GGA-PBE run on Cd₃PbS₃Se [P3m1] finished: average electron effective mass = 0.26 m_e
GGA-PBEsol run on IrPd₃Si₄ [P4mm] finished: DOS near E_F (about ±0.2 eV) = 0.206 states/eV per atom
GGA-PBE run on K₂Ag₂SeTe [P4mm], +2.4% uniaxial strain along [001], other dimensions held (remark: without LO-TO splitting) finished: highest phonon wavenumber at q = 0 (without LO–TO splitting) = 127 cm^-1
GGA-PBEsol run on Mg2SnCdS4 [P4/mmm] finished: E_form = -0.94 eV/atom
r²SCAN+rVV10 run on FeCuO₄ [Amm2] (remark: doubtful: it includes the strain energy of another functional's geometry) finished: E_form = -0.66 eV/atom
GGA-PBE run on MnCoS [P4̄3m] finished: DOS near E_F (about ±0.4 eV) = 0.771 states/eV per atom, spin polarisation near the Fermi level = 35.25 %, largest local magnetic moment (spin contribution) = 3.341 μB
GGA-PBE run on Eu₂CrMnSb₄ [Imm2], on the lattice of Eu2CrMnBi4 (remark: doubtful) finished: net magnetic moment μ = 0.62 Bohr magnetons per atom
B3LYP run on SnZn4S5 [I-4m2] finished: theoretical band gap E_g = 2.08 eV
GGA-PBE run on Ga3AlAs2Sb2 [Pmm2] finished: V/N = 26.9 Å3/atom
r2SCAN meta-GGA run on Hg₃Zn₃STe₅ [P3m1] finished: unit cell dimension a = 4.396 Å, unit-cell parameter c = 21.80 Å, density = 6.681 g cm⁻³, ⟨d_NN⟩ = 2.649 Å
optB88-vdW run on Sr2ZrPbO6 [Fm-3m] finished: average electron effective mass = 0.37 m_e
GGA-PBEsol run on Ti₂CrN₃ [Immm] finished: V/N = 9.0 Å3/atom
HSE06 hybrid DFT run on tungsten(IV) selenide, freestanding sheet, on the lattice of WS2 finished: VBM depth below vacuum = 5.36 eV
PET-OMat-S (machine-learned potential) run on Na₄VO₄ [I4̄] finished: C44 = 23.49 GPa, VRH Poisson's ratio = 0.292, longitudinal sound speed in the polycrystalline material = 5.138 km s⁻¹, polycrystalline shear wave velocity = 2.784 km s⁻¹, elastic-constant Debye temperature T_D = 352.8 K
LAK run on VSnO4 [Cmmm] finished: net magnetic moment μ = 0.17 Bohr magnetons per atom
GGA-PBEsol run on MnRuAs [P6̄2m], at 1.5 GPa finished: net magnetic moment μ = 1.30 Bohr magnetons per atom [measured: MnRuAs (Fe2P type, P-62m) at ambient pressure: saturation moment per atom 1.3 μB]
GGA-PBEsol run on CaCo₂Ge₂ [I4/mmm] finished: density = 6.432 g cm⁻³, ⟨d_NN⟩ = 2.459 Å, unit cell dimension a = 3.916 Å, unit-cell parameter c = 10.21 Å, mean bond length between the Ca site and its 16 nearest neighbours = 3.146 Å [measured: a = 4, c = 10.33 Å]
PET-OMat-S (machine-learned potential) run on KTaO2S [P4mm] finished: C44 = 30.70 GPa, VRH Poisson's ratio = 0.253, longitudinal sound speed in the polycrystalline material = 4.853 km s⁻¹, polycrystalline shear wave velocity = 2.791 km s⁻¹, elastic-constant Debye temperature T_D = 346.4 K
optB88-vdW run on ReSSe [R3m] finished: bulk modulus B_0 = 44 GPa
SevenNet-0 (machine-learned potential) run on AgCuPdSn [Pm] finished: V/N = 16.7 Å3/atom
PET-MAD-S 1.6+D3(BJ) (machine-learned potential) run on Be₂Zn₃S₄Se [R3m] (remark: without LO-TO splitting) finished: highest phonon wavenumber at q = 0 (without LO–TO splitting) = 653 cm^-1
r²SCAN+rVV10 run on AlB2-type vanadium diboride [P6/mmm] finished: bulk modulus B_0 = 300 GPa [measured: bulk modulus 322 GPa]
GGA-PBEsol run on Hg₂Zn₅S₆Te [R3m], +2% biaxial strain in the (0001) plane, other dimensions held finished: ⟨d_NN⟩ = 2.402 Å, shortest Zn–neighbor distance in the first coordination shell = 2.308 Å, maximum first-shell Zn–neighbour separation r_max = 2.648 Å
GGA-PBE run on YGa₃ [Pm3̄m], at 10 GPa finished: DOS near E_F (about ±0.2 eV) = 0.371 states/eV per atom, mean carrier speed at the Fermi energy = 8.085 10⁵ m/s
DFT-LDA run on Mn₂GaAlGe₂ [P4mm], -2.4% biaxial strain in the (110) plane, other dimensions held finished: theoretical band gap E_g = 0.00 eV
MACE-MPA-0+D3(BJ) (machine-learned potential) run on InGa₇PAs₇ [Cm], +1% biaxial strain in the (001) plane finished: V/N = 23.6 Å3/atom
PW91 run on SiIn [Fm-3m] (remark: doubtful: it includes the strain energy of another functional's geometry) finished: E − E(I4̄m2) = -1.59 meV per atom
GGA-PBEsol run on Ge₃Sn [C2/m], +4.5% shear strain between [001] and [010] finished: DOS near E_F (about ±0.2 eV) = 0.111 states/eV per atom, E(ε) − E(0) = 5.455 meV per atom, shear stress σ_s = 1.482 GPa
rev-vdW-DF2 run on GeSn2C3 [P3m1], at 2 GPa finished: unit cell dimension a = 3.034 Å, unit-cell parameter c = 11.22 Å, density = 6.424 g cm⁻³, ⟨d_NN⟩ = 1.978 Å, shortest C–neighbor distance in the first coordination shell = 1.448 Å, maximum first-shell C–neighbour separation r_max = 1.833 Å
r2SCAN meta-GGA run on MnFeSn₄ [I422] finished: net magnetic moment μ = 0.87 Bohr magnetons per atom
GGA-PBEsol run on Co₇Cu [C2/m], -0.5% uniaxial strain along [001] finished: net magnetic moment μ = 1.42 Bohr magnetons per atom
GGA-PBE run on WMo [Cmmm], -2% biaxial strain in the (010) plane (remark: without LO-TO splitting) finished: highest phonon wavenumber at q = 0 (without LO–TO splitting) = 256 cm^-1